MS2 predicts that reedmergnerite (NaSi3BO8) has a unit cell dimension a of 6.810 Å, a b-axis length of 7.179 Å, a lattice parameter c of 7.437 Å, a unit cell angle ∠(b, c) of 115.17 °, a β of 100.76 ° and a lattice angle γ of 106.93 °. Experiment gives it a = 7.839, b = 12.373, c = 6.807 Å (triclinic feldspar, B ordered in T1o, single crystal, 300 K, C-1 setting, single-crystal X-ray diffraction, on the paper's own axes).
r²SCAN0 predicts that stannite-type copper cadmium tin selenide has a unit cell dimension a of 5.847 Å and a lattice parameter c of 11.428 Å. Experiment gives it a = 5.826 Å (tetragonal).
HSE06+D3 predicts that sodium metaborate (space group R-3c) has a unit cell dimension a of 11.792 Å and a lattice parameter c of 6.256 Å. Experimentally, it has a = 11.93, c = 6.46 Å.
BLYP gives CsSmCdSe3 (space group Cmcm) a unit cell dimension a of 4.462 Å, a b-axis length of 16.835 Å and a lattice parameter c of 11.642 Å. Measurements on it find a = 4.3, b = 15.779, c = 11.201 Å (153 K, diffraction, on the paper's own axes).
rVV10 predicts that TlBiS2 (space group R-3m) has a unit cell dimension a of 4.175 Å and a lattice parameter c of 22.188 Å. As measured, TlBiS2 (R-3m) has a = 4.1, c = 21.9 Å (x-ray diffraction).
DFT (PBEsol) predicts that hexagonal lanthanum oxide has a unit cell dimension a of 3.906 Å and a lattice parameter c of 6.040 Å. In the lab, it shows a = 3.937, c = 6.13 Å (hexagonal).
DFT (PBE) predicts that B2 ScPt has a unit cell dimension a of 3.303 Å. As measured, it has a = 3.268 Å.
BLYP predicts that Ba3Gd2P4S16 (space group Pbcn) has a unit cell dimension a of 19.990 Å, a b-axis length of 10.698 Å and a lattice parameter c of 13.176 Å. When it is measured, a = 19.127, b = 10.28, c = 12.648 Å (293 K, diffraction, on the paper's own axes).
optB86b-vdW gives YCu2 (space group Imma) a unit cell dimension a of 4.256 Å, a b-axis length of 6.776 Å and a lattice parameter c of 7.302 Å. As measured, YCu2 (Imma) has a = 4.308, b = 6.891, c = 7.303 Å (diffraction, on the paper's own axes).
DFT (PBEsol) gives β-Na2S2 (space group P63/mmc) a unit cell dimension a of 4.459 Å and a lattice parameter c of 10.064 Å. Experimentally, it has a = 4.494, c = 10.228 Å (β, Li2O2 type, X-ray diffraction).
DFT (PBE) gives D023 hafnium trialuminide a unit cell dimension a of 4.002 Å and a lattice parameter c of 17.194 Å. When HfAl3 (I4/mmm) is measured, a = 3.98 Å (ZrAl3 type (DO23), slightly Al-rich).
HSEsol gives rock-salt silver chloride a unit cell dimension a of 5.483 Å. Measurements on it find a = 5.547 Å (sodium chloride structure).
BEEF-vdW gives RbPSe6 (space group Pca21) a unit cell dimension a of 12.435 Å, a b-axis length of 7.088 Å and a lattice parameter c of 11.864 Å. In the lab, RbPSe6 (Pca21) shows a = 11.776, b = 6.858, c = 11.46 Å (293 K, diffraction, on the paper's own axes).
MS2 predicts that Tl2Hg3S4 (space group C2/c) has a unit cell dimension a of 11.698 Å, a b-axis length of 6.697 Å, a lattice parameter c of 13.173 Å and a β of 114.75 °.
r²SCAN0 predicts that CsCl-type nickel monoaluminide has a unit cell dimension a of 2.846 Å. In the lab, NiAl (Pm-3m) shows a = 2.881 Å (diffraction).
revPBE+D3 predicts that YInO3 (space group P63cm) has a unit cell dimension a of 6.306 Å and a lattice parameter c of 12.324 Å. When it is measured, a = 6.273, c = 12.256 Å (powder X-ray diffraction).
revPBE+D3 gives LuCoC2 (space group Amm2) a unit cell dimension a of 3.374 Å, a b-axis length of 4.452 Å and a lattice parameter c of 5.906 Å. When LuCoC2 (Amm2) is measured, a = 3.423, b = 4.489, c = 5.992 Å (orthorhombic CeNiC2-type, 298 K, Amm2 setting, single crystal XRD, on the paper's own axes).
rVV10 gives RhSb3 (space group Im-3) a unit cell dimension a of 9.479 Å. Measurements on it find a = 9.232 Å (CoAs3 type).
DFT-LDA gives geikielite (magnesium titanate) a unit cell dimension a of 5.000 Å and a lattice parameter c of 13.686 Å. When it is measured, a = 5.056, c = 13.902 Å (geikielite, powder, 298 K, average of database entries).
PBE+D3 gives Zn4Si2O7(OH)2·H2O (space group Imm2) a unit cell dimension a of 8.458 Å, a b-axis length of 10.800 Å and a lattice parameter c of 5.112 Å. Experimentally, it has a = 8.366, b = 10.714, c = 5.113 Å (70 K, diffraction, on the paper's own axes).
HSE06 hybrid DFT predicts that YbB6 (space group Pm-3m) has a unit cell dimension a of 4.131 Å. In the lab, it shows a = 4.147 Å (cubic, CsCl type).
vdW-DF2 predicts that K2Te (space group Fm-3m) has a unit cell dimension a of 8.278 Å. Measurements on it find a = 8.15 Å (fluorite, X-ray diffraction).
r²SCANh predicts that Gd211 (space group Pnma) has a unit cell dimension a of 12.272 Å, a b-axis length of 5.710 Å and a lattice parameter c of 7.227 Å. As measured, BaGd2CuO5 (Pnma) has a = 12.321, b = 5.724, c = 7.226 Å (diffraction, on the paper's own axes).
BLYP predicts that spinel FeV2O4 has a unit cell dimension a of 8.506 Å. As measured, it has a = 8.49 Å (H1_1 (spinel type), diffraction).
rVV10 gives antifluorite magnesium plumbide a unit cell dimension a of 6.952 Å. As measured, it has a = 6.81 Å (anti-fluorite, 298 K).
RPBE gives hcp titanium a unit cell dimension a of 2.967 Å and a lattice parameter c of 4.696 Å. In the lab, Ti (P63/mmc) shows a = 2.95, c = 4.683 Å (293 K).
DFT (PBE) gives chalcopyrite CuGaS2 (space group I-42d) a unit cell dimension a of 5.374 Å and a lattice parameter c of 10.641 Å. Measurements on it find a = 5.36 Å (298 K).
AM05 gives Cs2CdGe3Se8 (space group P2_12_12_1) a unit cell dimension a of 7.792 Å, a b-axis length of 13.756 Å and a lattice parameter c of 17.945 Å. Measurements on it find a = 7.705, b = 12.682, c = 17.821 Å (293 K, diffraction, on the paper's own axes).
PBE+D3 predicts that beta-triniobium octabromide has a unit cell dimension a of 7.059 Å and a lattice parameter c of 38.606 Å. Experimentally, it has a = 7.08, c = 38.975 Å (β).
r²SCAN+D4 predicts that hafnium indium carbide MAX phase (space group P6_3/mmc) has a unit cell dimension a of 3.309 Å and a lattice parameter c of 14.754 Å. In the lab, it shows a = 3.309, c = 14.723 Å (powder).
HSE06 hybrid DFT gives zinc-blende HgSe (space group F-43m) a unit cell dimension a of 6.179 Å. When it is measured, a = 6.09 Å (cubic).
RPBE predicts that lithium fluoride has a unit cell dimension a of 4.158 Å. As measured, it has a = 4.028 Å (single crystal, from 2d of (200)).